DFT results

Q: What does AM05 give for δ-titanium hydride?
A: The electronic density of states near the Fermi level (within about 0.2 eV) is 0.566 states/eV per atom, the average electron speed at the Fermi level is 1.945 10⁵ m/s, the free-carrier plasma energy averaged over all directions is 2.935 eV and the (ρλ)_avg over directions is 10.79 10⁻¹⁶ Ω m².

Task: estimate the GGA-PBEsol result for hexagonal NbTa2N3 in P-62m, No. 189.
Answer: electronic density of states near the Fermi level (within about 0.2 eV) 0.126 states/eV per atom, free-carrier plasma energy averaged over all directions 3.204 eV, ab-plane unscreened plasma frequency 3.202 eV, c-axis Drude plasma frequency 3.209 eV, (ρλ)_avg over directions 32.76 10⁻¹⁶ Ω m² and ab-plane ρ × λ 32.74 10⁻¹⁶ Ω m²

Q: What does WC give for SrSi2 in P-3m1?
A: The electronic density of states near the Fermi level (within about 0.2 eV) is 0.219 states/eV per atom, the average electron speed at the Fermi level is 6.275 10⁵ m/s, the Hill-averaged shear modulus GH is 34.94 GPa, the Young's modulus (Voigt–Reuss–Hill average) is 87.20 GPa, the c11 is 128.6 GPa and the c12 is 47.12 GPa.

Task: estimate the RPBE+D3 result for tetragonal SnSrP in P4/nmm, No. 129.
Answer: electronic density of states near the Fermi level (within about 0.2 eV) 0.279 states/eV per atom

Q: What does LDA give for hexagonal SnAgAu2 in P-6m2, No. 187?
A: The electronic density of states near the Fermi level (within about 0.2 eV) is 0.494 states/eV per atom and the average electron speed at the Fermi level is 7.835 10⁵ m/s.

Q: What does r²SCAN give for cubic YB6 (yttrium hexaboride) in Pm-3m, No. 221 (10 GPa)?
A: The electronic density of states near the Fermi level (within about 0.2 eV) is 0.112 states/eV per atom.

Q: What does LAK give for NaCl-type zinc selenide?
A: The electronic density of states near the Fermi level (within about 0.2 eV) is 0.132 states/eV per atom and the energy difference ΔE with respect to the wurtzite phase is 420.3 meV per atom.

Q: What does r²SCAN give for monoclinic Al2CuAu in P2/m, No. 10?
A: The electronic density of states near the Fermi level (within about 0.2 eV) is 0.288 states/eV per atom and the average electron speed at the Fermi level is 9.512 10⁵ m/s.

Q: What does r²SCAN give for tetragonal Hf2Nb2C3 in I4/mmm, No. 139?
A: The electronic density of states near the Fermi level (within about 0.2 eV) is 0.589 states/eV per atom, the Hill-averaged shear modulus GH is 128.7 GPa, the Young's modulus (Voigt–Reuss–Hill average) is 326.1 GPa, the c11 is 401.4 GPa, the c12 is 171.7 GPa and the c13 is 124.5 GPa.

Task: estimate the GGA-PBE result for CrB-type NbB in Cmcm (+0.5% uniaxial strain along [010]).
Answer: electronic density of states near the Fermi level (within about 0.2 eV) 0.241 states/eV per atom and average electron speed at the Fermi level 5.889 10⁵ m/s

Task: estimate the GGA-PBE result for trigonal Ti2HfC3 in P-3m1, No. 164.
Answer: electronic density of states near the Fermi level (within about 0.2 eV) 0.145 states/eV per atom

Task: estimate the GGA-PBEsol result for Ag2CuTi in P3m1.
Answer: electronic density of states near the Fermi level (within about 0.2 eV) 0.562 states/eV per atom, average electron speed at the Fermi level 4.489 10⁵ m/s, Hill-averaged shear modulus GH 31.17 GPa, Young's modulus (Voigt–Reuss–Hill average) 86.31 GPa, c11 163.6 GPa and c12 116.4 GPa

Q: What does GGA-PBEsol give for CsCl-type rhodium aluminide?
A: The electronic density of states near the Fermi level (within about 0.2 eV) is 0.259 states/eV per atom, the average electron speed at the Fermi level is 5.251 10⁵ m/s, the free-carrier plasma energy averaged over all directions is 4.907 eV and the (ρλ)_avg over directions is 17.04 10⁻¹⁶ Ω m².

Q: What does GGA-PBE give for α-zirconium (6 GPa)?
A: The electronic density of states near the Fermi level (within about 0.2 eV) is 0.999 states/eV per atom, the average electron speed at the Fermi level is 3.577 10⁵ m/s, the free-carrier plasma energy averaged over all directions is 4.508 eV, the ab-plane unscreened plasma frequency is 4.274 eV, the c-axis Drude plasma frequency is 4.944 eV and the (ρλ)_avg over directions is 10.97 10⁻¹⁶ Ω m².

Task: estimate the revPBE result for NiRhAl2 in P4/mmm.
Answer: electronic density of states near the Fermi level (within about 0.2 eV) 0.450 states/eV per atom and average electron speed at the Fermi level 4.536 10⁵ m/s

Q: What does LDA give for W in Im-3m (-2% biaxial strain in the (111) plane)?
A: The electronic density of states near the Fermi level (within about 0.2 eV) is 0.479 states/eV per atom, the average electron speed at the Fermi level is 8.555 10⁵ m/s, the free-carrier plasma energy averaged over all directions is 8.361 eV, the ab-plane unscreened plasma frequency is 8.361 eV, the c-axis Drude plasma frequency is 8.361 eV and the (ρλ)_avg over directions is 7.072 10⁻¹⁶ Ω m².
Measurements on W (Im-3m) find a product of resistivity and mean free path of 10.1 10⁻¹⁶ Ω m² (film, by Fuchs' model, Fuchs-Sondheimer fit of resistivity against thickness). Measurements on unstrained W (Im-3m) find a plasma energy of 6.2 eV (295 K, Drude fit) and a plasma energy of 7 eV (infrared surface-wave interferometry).

Task: estimate the GGA-PBEsol result for tetragonal VTiGe2 in P4/mmm, No. 123.
Answer: electronic density of states near the Fermi level (within about 0.2 eV) 0.844 states/eV per atom, average electron speed at the Fermi level 2.473 10⁵ m/s, c11 170.2 GPa, c12 174.1 GPa, c13 46.27 GPa and c33 300.7 GPa

Task: estimate the WC result for B2 TiAl in Pm-3m.
Answer: electronic density of states near the Fermi level (within about 0.2 eV) 1.164 states/eV per atom and average electron speed at the Fermi level 2.757 10⁵ m/s

Task: estimate the LDA result for cubic Laves phase Zn2Hf.
Answer: electronic density of states near the Fermi level (within about 0.2 eV) 1.100 states/eV per atom

Task: estimate the LDA result for tetragonal Al5PtW2 in P4/mmm, No. 123.
Answer: electronic density of states near the Fermi level (within about 0.2 eV) 0.531 states/eV per atom

Q: What does r²SCAN give for hexagonal TaC (tantalum carbide) in P-6m2, No. 187 (lattice parameters set to WC values)?
A: The electronic density of states near the Fermi level (within about 0.2 eV) is 0.664 states/eV per atom and the average electron speed at the Fermi level is 4.427 10⁵ m/s.

Task: estimate the GGA-PBE result for cubic PdNa in Fd-3m, No. 227 (remark: doubtful).
Answer: electronic density of states near the Fermi level (within about 0.2 eV) 0.361 states/eV per atom

Q: What does GGA-PBE give for tetragonal AlRhRuW in P4mm, No. 99?
A: The electronic density of states near the Fermi level (within about 0.2 eV) is 0.611 states/eV per atom and the average electron speed at the Fermi level is 5.107 10⁵ m/s.

Task: estimate the r²SCAN result for tetragonal ZrHfCSi in P4/mmm, No. 123.
Answer: electronic density of states near the Fermi level (within about 0.2 eV) 0.154 states/eV per atom and average electron speed at the Fermi level 4.997 10⁵ m/s

Q: What does GGA-PBEsol give for trigonal MoWB in P3m1, No. 156 (lattice parameters set to WMoC values)?
A: The electronic density of states near the Fermi level (within about 0.2 eV) is 0.385 states/eV per atom, the average electron speed at the Fermi level is 5.945 10⁵ m/s, the free-carrier plasma energy averaged over all directions is 5.607 eV, the ab-plane unscreened plasma frequency is 5.073 eV, the c-axis Drude plasma frequency is 6.546 eV and the (ρλ)_avg over directions is 10.02 10⁻¹⁶ Ω m².

Q: What does PBEsol+D3(BJ) give for tetragonal ZnInSb in P4/nmm, No. 129 (lattice parameters set to NaZnSb values)?
A: The electronic density of states near the Fermi level (within about 0.2 eV) is 0.373 states/eV per atom.

Task: estimate the GGA-PBEsol result for AlB2-type VB2 in P6/mmm.
Answer: electronic density of states near the Fermi level (within about 0.2 eV) 0.391 states/eV per atom, average electron speed at the Fermi level 5.034 10⁵ m/s, free-carrier plasma energy averaged over all directions 6.168 eV, ab-plane unscreened plasma frequency 5.876 eV, c-axis Drude plasma frequency 6.715 eV and (ρλ)_avg over directions 7.078 10⁻¹⁶ Ω m²

Task: estimate the PBE+D3(BJ) result for beta-tin (+0.8% isotropic strain within the (001) plane).
Answer: electronic density of states near the Fermi level (within about 0.2 eV) 0.478 states/eV per atom, average electron speed at the Fermi level 12.89 10⁵ m/s, free-carrier plasma energy averaged over all directions 9.076 eV, ab-plane unscreened plasma frequency 9.341 eV, c-axis Drude plasma frequency 8.520 eV and (ρλ)_avg over directions 8.321 10⁻¹⁶ Ω m²

Task: estimate the GGA-PBE result for fcc copper (6 GPa).
Answer: electronic density of states near the Fermi level (within about 0.2 eV) 0.301 states/eV per atom and average electron speed at the Fermi level 10.85 10⁵ m/s

Task: estimate the GGA-PBE result for cubic YP6 in Pm-3m, No. 221 (remark: doubtful).
Answer: electronic density of states near the Fermi level (within about 0.2 eV) 0.700 states/eV per atom

Q: What does r²SCAN give for α-titanium (+0.8% isotropic strain within the (0001) plane)?
A: The electronic density of states near the Fermi level (within about 0.2 eV) is 0.908 states/eV per atom, the average electron speed at the Fermi level is 3.171 10⁵ m/s, the free-carrier plasma energy averaged over all directions is 3.925 eV, the ab-plane unscreened plasma frequency is 3.899 eV, the c-axis Drude plasma frequency is 3.976 eV and the (ρλ)_avg over directions is 12.03 10⁻¹⁶ Ω m².
As measured, unstrained Ti (P63/mmc) has a plasma energy of 2.52 eV (Drude fit by eye to infrared optical constants).

Q: What does r²SCAN give for cubic AlCu2Zr in Fm-3m, No. 225 (lattice parameters set to ZrPd2Al values)?
A: The electronic density of states near the Fermi level (within about 0.2 eV) is 0.322 states/eV per atom and the average electron speed at the Fermi level is 7.218 10⁵ m/s.